Calculated properties

r²SCAN gives NiCuBe2 (space group Fm-3m) a ρ_calc of 6.38 g cm⁻³, an E_hull (compound itself excluded from the hull) of 25 meV/atom, a cohesive energy of the solid of 4.30 eV atom⁻¹ and an electronic density of states at the Fermi level N(EF) of 0.36 per eV per atom.

r2SCAN+rVV10 gives the (103) facet of BaPd₂Ge₂ (space group I4/mmm) an electron work function of 3.2 eV.

r2SCAN+rVV10 predicts that CaAcTeI₃ (space group P2₁/m) has a formation enthalpy of -1.8 eV atom⁻¹.

r²SCAN gives Sr₂Cu₂O₅ (space group Pmmm) a ρ_calc of 5.71 g cm⁻³, a cohesive energy of the solid of 4.58 eV atom⁻¹ and an electronic density of states at the Fermi level N(EF) of 0.418 per eV per atom.

r²SCAN gives the (100) facet of CaPtSi₃ (space group I4mm) a surface energy per unit area of 1.0 J/m2.

HSE predicts that Ag2CdSiS4 (space group I-42m) has a theoretical lowest direct bandgap of 2.25 eV. Experimentally, Ag2CdSiS4 (Pmn21) has a band gap of 2.56 eV (powder, diffuse reflectance).

r²SCAN predicts that Hf₂ON₂ (space group Iba2) has an atomic volume of 13 Å³ per atom.

r²SCAN gives CaNi₄Cd₂ (space group P4₂/mnm) a theoretical energy band gap of 0.0 eV.

VASP (PBEsol with hybrid band edges) gives MoSe₂ (dopant: Nb, doping density: 10^20.7/cm³, growth: 900 °C at anion share 0.65) a log10 of the free hole concentration p in cm⁻³ of 20.70, a log₁₀ solid solubility (cm⁻³) of 20.56 and a supersaturation of the dopant of 0.0788 eV.

r²SCAN gives Al2O3: the α-Al2O3(0001) surface with 1 O and 3 H added, structure 43e8f7 an energy change from the start of -2.86 eV.

GGA-PBE gives the (001) facet of ThNi₂ (space group P4/nmm) (spin polarization neglected) an electron work function of 3.0 eV.

HSE gives Tl₂Sn₂S₅ (space group C2/c) a theoretical energy band gap of 2.1 eV. Measurements on Tl2Sn2S5 (C2/c) find a band gap of 1.17 eV.

HSE predicts that PdHfF6 (space group R-3) has a theoretical energy band gap of 4.4 eV.

r²SCAN predicts that Li₆SnGe₂O₉ (space group C2) has a ρ_calc of 4.64 g cm⁻³, an E_hull (compound itself excluded from the hull) of 10 meV/atom and a cohesive energy of the solid of 4.66 eV atom⁻¹.

r²SCAN gives ScHf₁₀N₁₂ (space group P3̄1m) a ρ_calc of 12.04 g cm⁻³, an E_hull (compound itself excluded from the hull) of 57 meV/atom, a cohesive energy of the solid of 7.33 eV atom⁻¹ and an electronic density of states at the Fermi level N(EF) of 0.32 per eV per atom.

r²SCAN gives Si: silicon with 2 C and 2 O added, structure 5f6434 an energy change from the start of -3.00 eV.

r²SCAN predicts that CuScO3 (space group P63/mmc) has a formation enthalpy of -2.2 eV atom⁻¹.

r²SCAN gives CoNi₂Cu₂ (space group R3̄m) (remark: the magnetic order is undecided) a magnetic moment per atom of 0.0 μ_B/atom.

r²SCAN predicts that Rb₄Bi₅Te₁₀ (space group R3̄m) has a formation enthalpy of -0.6 eV atom⁻¹.

r2SCAN, against HSE06's band edges gives an interstitial H atom in Ag₂TeS₃ (space group Cc) a defect donor level below the conduction band edge of 0.88 eV, an acceptor level of interstitial hydrogen above the valence-band maximum of 1.78 eV and an ionization energy of the deepest defect level, measured from the nearer band edge of 0.88 eV.

HSE06, with the vacuum from r2SCAN+rVV10 gives the (100) facet of Zn₂HfTiN₄ (space group Pmn2₁) an ionization potential from the HSE06 hybrid functional of 4.74 eV and a depth of the HSE06 conduction band edge below the vacuum level at the most stable surface of 2.27 eV.

Our DFT code (PBE, 216 sites) and PyCCE gives the OV⁰ defect with side-site Ge in cubic SiC (6.4% C-13, 1% Si-29) strained by (−1%, −1%, 0%) a nuclear-spin memory qubits per defect center of 0.898 and a T2* of 0.591 µs.

ΔSCF with r2SCAN gives hBN with C on B(0,0) N(-1,-2) at (+2, +2)% strain an excitation energy of the triplet state of 1.67 eV.

Our DFT code (r2SCAN) predicts that Ge with 10% Si, doped with 10^20.44 cm⁻³ Ga and 10^20 cm⁻³ Sn, grown at 900 °C has a log10 of the free hole concentration p in cm⁻³ of 20.44 and an acceptor ionisation energy of 0.0116 eV.